crystal	space group	case	measured	functional	remark	result
Li4Al3GaO8	P1, no. 1	-	-	GGA-PBEsol	-	conduction-band effective mass 0.46 m0
4H-SnS2	-	2D sheet, 2L	bulk SnS2 (4-layer polytype, P63mc): band gap 2.22 eV (optical absorption)	DFT-LDA	-	calculated energy gap 1.3 eV
ThSb2	-	(100)-oriented slab, ≈9-Å-thick layer	-	GGA-PBEsol	-	lattice parameter a 4.373 Å; b-axis length 8.959 Å; mean NN distance 3.067 Å; z_max − z_min of the atomic positions 7.664 Å
ordered CdAs1.5P0.5	C2, no. 5	-	-	PET-OMAD-S (machine-learned potential)	-	heat of formation 0.0 eV/atom
AuCd-type MoIr	-	-	a = 4.429, b = 2.752, c = 4.804 Å (polycrystal, X-ray powder diffraction, on the paper's own axes)	GGA-PBE	-	lattice parameter a 4.455 Å; b-axis length 2.774 Å; c-axis lattice parameter 4.847 Å; volumetric mass density 15.98 g/cm^3; mean NN distance 2.728 Å; shortest interatomic distance 2.728 Å
ordered W0.5Mo0.5Se2	Pmmn, no. 59	2D sheet, 1-layer	-	r2SCAN+rVV10	-	electron affinity χ 3.8 eV
TiCrSb2	-	(10-10) film, about 14 Å thick, with Bi for the outermost Sb	-	DFT-LDA	-	calculated energy gap 0.0 eV
BaAl2TiO6	R-3, no. 148	-	-	MACE-MPA-0 (machine-learned potential)	-	bulk elastic modulus 104 GPa
orthorhombic NiGe (100)	Pnma, no. 62	slab thickness = 13.5 Å	-	DFT-LDA	-	density of electronic states g(E) within roughly 0.2 eV on either side of the Fermi level 0.484 states/eV per atom
AlBAs2 (11-20)	R3m, no. 160	slab thickness = 16.7 Å	-	r2SCAN meta-GGA	-	valence band maximum below the vacuum level 4.9 eV
ThNi2	Fd-3m, no. 227	-	-	vdW-DF-cx	-	density of electronic states g(E) within roughly 0.4 eV on either side of the Fermi level 1.031 states/eV per atom
thortveitite-type Cd2As2O7 (110)	-	slab thickness = 16.7 Å	-	GGA-PBE	-	valence band maximum below the vacuum level 7.3 eV
CdZn2S3	I-4m2	(100) surface, 7.9 Å film	-	MACE-MPA-0 (machine-learned potential)	-	surface energy 0.4 J/m^2
Ba3Pb2Ge7	C2/m	-	-	r2SCAN meta-GGA	-	heat of formation -0.3 eV/atom
Ru2PSb	Pmn21	-	-	GGA-PBE	-	lattice parameter a 3.141 Å; b-axis length 6.467 Å; c-axis lattice parameter 6.268 Å; volumetric mass density 9.257 g/cm^3; mean NN distance 2.489 Å; shortest interatomic distance 2.399 Å
FeCo2Ni	P4/mmm	-	-	WC	-	density of electronic states g(E) within roughly 0.4 eV on either side of the Fermi level 0.921 states/eV per atom; spin polarization near EF -51.26 %; largest single-site spin moment (m_max) 2.633 μB
CrSBr	Pmmn, no. 59	-	-	DFT-LDA	-	average volume per atom 21 A^3/atom
WSTe	R3m, no. 160	-	-	DFT-LDA	-	calculated min. direct gap 1.503 eV
Al5GaP2As4	Cm	-	-	GGA-PBEsol	doubtful	conduction-band effective mass 0.32 m0
GdPt3	Pm-3m, no. 221	-	a = 4.091 Å (diffraction)	GGA-PBEsol	-	lattice parameter a 4.081 Å; volumetric mass density 18.15 g/cm^3; mean NN distance 2.885 Å; shortest interatomic distance 2.885 Å
trigonal Te	P3121	As substituting for Te, under +1.2% of biaxial strain in the (0001) plane, 1 in 27	-	PBE+D3(BJ)	-	ΔE_sub 0.1 eV
PtPdSe2S2	P21/c	(001) surface, 11.2 Å film	-	GGA-PBEsol	-	electron affinity χ 4.9 eV
TiPtSi2	Pmn2_1, no. 31	-	-	GGA-PBE	-	lattice parameter a 3.566 Å; b-axis length 5.519 Å; c-axis lattice parameter 6.310 Å; volumetric mass density 7.999 g/cm^3; mean NN distance 2.528 Å; shortest interatomic distance 2.511 Å
ZrCl4	P2/c, no. 13	-	volume 27.82 Å³/atom (diffraction)	DFT-LDA	-	average volume per atom 25 A^3/atom